DFT results

Q: What does r2SCAN+D3(BJ)-ATM+SOC give for monoclinic RuV10 (space group C2/m, monoclinic) (+2% biaxial strain in the (001) plane)?
A: The density of states within about 0.4 eV of the Fermi level is 1.231 states/eV per atom.

Q: What does r²SCAN give for Zr4Ir2Co (space group R-3m) (at 16 GPa)?
A: The magnetic moment is 0.18 μB/atom.

Q: What does r²SCAN give for monoclinic SnPdSe4 (space group P2_1/c, monoclinic)?
A: The density of states within about 0.4 eV of the Fermi level is 0.371 states/eV per atom.

Q: What does HSE give for γ-TaNO (+1.5% shear strain between [100] and [010]) (remark: doubtful: the k-points may have missed a band edge, or a crossing of bands)?
A: The calculated smallest direct gap is 3.607 eV.
As measured, unstrained TaNO (C2/m) has a smallest direct gap of 2.59 eV (powder, optical).

Q: What does r²SCAN give for trigonal ordered Cs0.5Rb0.5CuSb0.5P0.5 (space group P-3m1, trigonal)?
A: The density of states within about 0.4 eV of the Fermi level is 0.668 states/eV per atom.

Q: What does GGA-PBEsol give for monoclinic Au2PtLa (space group C2/c, monoclinic) (+2.4% uniaxial strain along [100])?
A: The density of states within about 0.2 eV of the Fermi level is 0.434 states/eV per atom, the energy relative to the unstrained cell is 2.791 meV/atom and the uniaxial stress, positive in tension is 1.758 GPa.

Task: estimate the GGA-PBEsol result for tetragonal Ga2In4Sb3As3 (space group P-4m2, tetragonal).
Answer: volume 29.4 Å³/atom

Q: What does PET-MAD-S 1.6 (machine-learned potential) give for tetragonal TaCuF6 (space group P4_2/mcm, tetragonal)?
A: The lowest optical phonon at the zone centre (negative if imaginary) is -47.10 cm⁻¹.

Task: estimate the HSE result for rhombohedral Hf2LaNaO6 (space group R3, rhombohedral).
Answer: electron effective mass 1.23 m_e

Task: estimate the HSE result for LiBaCa3B3N6 (space group R-3m) (on the lattice of LiBaSr3B3N6).
Answer: mean distance to the nearest neighbour 1.811 Å and mean distance from the Ca site to its 6 nearest neighbours 2.662 Å

Q: What does rSCAN give for tetragonal CuRbC2 (space group P4/mmm, tetragonal)?
A: The formation energy is 0.21 eV/atom.

Task: estimate the MACE-MPA-0 (machine-learned potential) result for monoclinic HgLi2SiS3Se (space group Cm, monoclinic).
Answer: bulk modulus 36 GPa

Q: What does EAM (force field) give for monoclinic Cu6AgNi (space group P2/m, monoclinic)?
A: The shear modulus (Hill average) is 23.71 GPa, the Young's modulus (Hill average) is 66.52 GPa, the Poisson's ratio (Hill average) is 0.403, the longitudinal speed of sound in a polycrystal is 4.020 km/s, the transverse speed of sound in a polycrystal is 1.621 km/s and the elastic Debye temperature is 234.8 K.

Q: What does r2SCAN+D3(BJ) give for hexagonal VS2 (space group P6_3/mmc, hexagonal) (on the lattice of NbS2)?
A: The mean distance to the nearest neighbour is 2.395 Å and the mean distance from the V site to its 6 nearest neighbours is 2.395 Å.

Task: estimate the LDA result for SnGeSeTe (space group R3m) (remark: doubtful: it includes the strain energy of another functional's geometry).
Answer: formation energy -0.23 eV/atom

Task: estimate the SCAN+rVV10 result for hexagonal GaHgGd (space group P6_3/mmc, hexagonal).
Answer: density of states within about 0.2 eV of the Fermi level 0.356 states/eV per atom, spin polarisation near the Fermi level 7.76 % and largest spin moment on one atom 7.035 μB